Simulation summary

* Cd2PbSnS4 (#65): r2SCAN+SOC density of states within about 0.2 eV of the Fermi level 0.146 states/eV per atom
* RuPd2Co3Si3 (#38): PBEsol magnetic moment 0.26 μB per atom
* Ta4BC (I422): PET-OMAD-S (machine-learned potential) shear modulus (Hill average) 147.5 GPa, Young's modulus (Hill average) 371.6 GPa, elastic constant C11 482.0 GPa, elastic constant C12 126.3 GPa, elastic constant C13 177.7 GPa, elastic constant C33 396.5 GPa
* half-Heusler ScPtSb (F-43m): SevenNet-0 (machine-learned potential) volume 21.7 Å³ per atom
* Ta2Nb4C3 (#164), +1.5% [1-100] uniaxial strain, lateral dimensions fixed: LAK calculated band gap 0.00 eV
* Cs2LuAgI6 (Fm-3m): HSE06@PBE calculated smallest direct gap 3.242 eV
* MgZnO2 (P4/mmm): rSCAN calculated band gap 2.31 eV; vs experimental value: MgZnO2 (alloy, P63mc): band gap 4.5 eV (film)
* L12 Pt3Zn (Pm-3m): RPBE volume 15.4 Å³ per atom; vs experimental value: volume 14.75 Å³/atom (diffraction)
* Sr2WO5 (#12): PBE (remark: doubtful) hole mass (harmonic mean over directions) 3.381 m_e
* ordered Nb0.5Ta0.5N (#187), -1.5% (0001) biaxial strain, out-of-plane dimension fixed: PET-OMAD-S (machine-learned potential) energy relative to the unstrained cell 11.17 meV/atom, mean in-plane stress, positive in tension -11.88 GPa
* HfZr2CN2 (#107), +2.4% (001) biaxial strain: PBE strain normal to the (001) plane -1.061 %
* PbSiGe2 (#156), +0.75% (0001) biaxial strain: r²SCAN (remark: doubtful) mean Fermi velocity 3.915 10⁵ m/s
* caesium bismuthide (#225): PBEsol electron effective mass 0.12 electron masses
* ordered Mg0.5Hg0.5O (#156): PBEsol density 7.379 g/cm³, mean distance to the nearest neighbour 2.033 Å, lattice constant a 3.380 Å, lattice constant c 5.842 Å, mean distance from the Hg site to its 4 nearest neighbours 2.246 Å
* galena (lead sulphide) (#225): LDA highest zone-centre vibration of the computed cell 214.9 cm⁻¹, hole mass (harmonic mean over directions) 0.139 m_e; vs experimental value: hole mass 0.1 m_e (approximate)
* α-lead monoxide (#129), +2.25% (001) biaxial strain: r2SCAN+rVV10 volume 20.0 Å³ per atom; vs experimental value: unstrained PbO (P4/nmm): volume 19.64 Å³/atom (2 K, diffraction)